crystal; space group; method; remark; bulk over shear modulus; longitudinal sound speed [km/s]; transverse sound speed [km/s]; mean sound speed [km/s]; Debye temperature [K]; minimum lattice thermal conductivity [W/(m K)]; expt.
TiRuAl2; F-43m; DFT-r2SCAN; -; 2.77; 6.62; 3.27; 3.67; 450; 1.2; -
Zn3Ta14S24; P1; DFT-r2SCAN; -; 1.78; 4.82; 2.73; 3.04; 344; 0.83; -
Hf2ZrNiPd3As4; Pm; DFT-r2SCAN; metallic, and in good metals electrons carry most of the heat; 2.38; 4.73; 2.45; 2.75; 315; 0.79; -
RhSn4; P3121; DFT-r2SCAN; metallic, and in good metals electrons carry most of the heat; 2.02; 4.03; 2.20; 2.45; 256; 0.57; Debye temperature 270 K (single crystal, calorimetric, low-temperature specific heat)
Ag2Al13; P-1; DFT-r2SCAN; metallic, and in good metals electrons carry most of the heat; 2.64; 6.04; 3.03; 3.40; 400; 1.1; -
LaZrGe3; P63/mmc; DFT-r2SCAN; metallic, and in good metals electrons carry most of the heat; 1.56; 5.11; 3.00; 3.33; 352; 0.78; -
Y2GaAlC; P4/mmm; DFT-r2SCAN; metallic, and in good metals electrons carry most of the heat; 1.33; 6.29; 3.85; 4.25; 472; 1.1; -
Bi3Mn4O12(NO3); P312; r²SCAN+U+rVV10; -; 2.45; 4.85; 2.49; 2.79; 362; 1.0; -
KBeInCl4; P21/m; r²SCAN+rVV10; -; 2.23; 3.14; 1.66; 1.86; 188; 0.42; -
HoBe13; Fm-3c; DFT-r2SCAN; metallic, and in good metals electrons carry most of the heat; 0.86; 9.05; 6.10; 6.66; 941; 2.7; -
Sc4CuAu2Zn; R-3m; DFT-r2SCAN; metallic, and in good metals electrons carry most of the heat; 2.33; 4.55; 2.38; 2.66; 299; 0.74; -
Sr2Rh4SnBi3; P-4m2; DFT-r2SCAN; metallic, and in good metals electrons carry most of the heat; 3.89; 3.57; 1.56; 1.76; 183; 0.45; -
MgIr4Sn6; I-42m; DFT-r2SCAN; metallic, and in good metals electrons carry most of the heat; 2.11; 4.51; 2.43; 2.71; 292; 0.68; -
Ca2MnNi3As4; P-4m2; DFT-r2SCAN; metallic, and in good metals electrons carry most of the heat; 2.25; 5.05; 2.67; 2.98; 346; 0.88; -
Ti4VPd; C2/m; DFT-r2SCAN; metallic, and in good metals electrons carry most of the heat; 2.12; 6.01; 3.24; 3.61; 426; 1.1; -
Y6CP2Te3; C2/m; DFT-r2SCAN; metallic, and in good metals electrons carry most of the heat; 1.49; 5.23; 3.12; 3.45; 352; 0.75; -
ZnTi(SO4)3; R3c; DFT-r2SCAN; -; 2.06; 6.26; 3.40; 3.79; 474; 1.3; -
Ca3Pt3Zn; Cmcm; DFT-r2SCAN; metallic, and in good metals electrons carry most of the heat; 2.45; 3.79; 1.95; 2.18; 233; 0.55; -
Y2NiIrGa4; Amm2; DFT-r2SCAN; metallic, and in good metals electrons carry most of the heat; 2.15; 4.55; 2.44; 2.72; 311; 0.77; -
YFe2In; Pmma; DFT-r2SCAN; metallic, and in good metals electrons carry most of the heat; 1.80; 4.60; 2.60; 2.89; 324; 0.77; -
VMoRu2; P4/mmm; DFT-r2SCAN; metallic, and in good metals electrons carry most of the heat; 2.62; 6.40; 3.22; 3.61; 446; 1.2; -
SrRh2O4; Pnma; DFT-r2SCAN; -; 2.20; 6.45; 3.43; 3.84; 506; 1.5; -
CaLaAgFeO6; P1; r²SCAN+U; -; 2.66; 5.64; 2.82; 3.17; 407; 1.2; -
Sc8C3OSe3; R-3m; DFT-r2SCAN; metallic, and in good metals electrons carry most of the heat; 1.43; 7.17; 4.31; 4.77; 557; 1.4; -
germanium diphosphide (GeP2); Pbam; r²SCAN+rVV10; -; 1.34; 3.97; 2.42; 2.68; 288; 0.64; -
half-Heusler NbIrSn; -; DFT-r2SCAN; -; 2.39; 5.09; 2.64; 2.95; 325; 0.79; -
C22H24O6S2; P-1; r²SCAN+rVV10; -; 2.56; 3.72; 1.89; 2.12; 303; 0.97; -
α-cesium fluorosulfite; Pnma; DFT-r2SCAN; -; 2.60; 2.67; 1.35; 1.51; 163; 0.39; -
Hf2ZrSb; Cmcm; DFT-r2SCAN; metallic, and in good metals electrons carry most of the heat; 3.25; 3.89; 1.81; 2.04; 215; 0.52; -
Y2Se3; C2/c; r²SCAN+rVV10; -; 1.64; 4.32; 2.50; 2.78; 271; 0.56; -
Zr2Ti; Cmcm; DFT-r2SCAN; metallic, and in good metals electrons carry most of the heat; 2.29; 5.14; 2.70; 3.02; 324; 0.76; -
Hf2Ti3Ni2; C2/m; DFT-r2SCAN; metallic, and in good metals electrons carry most of the heat; 3.27; 4.67; 2.17; 2.45; 285; 0.77; -